MgZn2Se3 (magnesium zinc selenide) (space group Cc); r²SCAN; lattice contribution to the thermal conductivity along a at room temperature (Boltzmann transport, r2SCAN functional): 11.98 W/(m·K); b-axis lattice thermal conductivity at room temperature from the Boltzmann transport equation with r2SCAN: 10.70 W/(m·K); κ_L along c at room temperature (r2SCAN-BTE): 11.92 W/(m·K); κ-weighted median phonon MFP (r2SCAN, BTE, 300 K): 155.6 nm; direction-averaged phonon thermal conductivity of the isotopically pure crystal at room temperature from the Boltzmann transport equation with r2SCAN: 11.88 W/(m·K); four-phonon contribution to the total scattering rate of heat-carrying phonons at room temperature (BTE, r2SCAN): 14.0 %; vs experiment: MgZn2Se3 (alloy, P63mc): thermal conductivity 2.287 W/(m K) (295 K, photopyroelectric calorimetry)
K2NaInAs2 (potassium sodium indium arsenide) (space group Ibam); r²SCAN; lattice contribution to the thermal conductivity along a at room temperature (Boltzmann transport, r2SCAN functional): 1.54 W/(m·K); b-axis lattice thermal conductivity at room temperature from the Boltzmann transport equation with r2SCAN: 1.07 W/(m·K); κ_L along c at room temperature (r2SCAN-BTE): 1.81 W/(m·K); κ-weighted median phonon MFP (r2SCAN, BTE, 300 K): 16.4 nm; direction-averaged phonon thermal conductivity of the isotopically pure crystal at room temperature from the Boltzmann transport equation with r2SCAN: 1.47 W/(m·K); four-phonon contribution to the total scattering rate of heat-carrying phonons at room temperature (BTE, r2SCAN): 10.3 %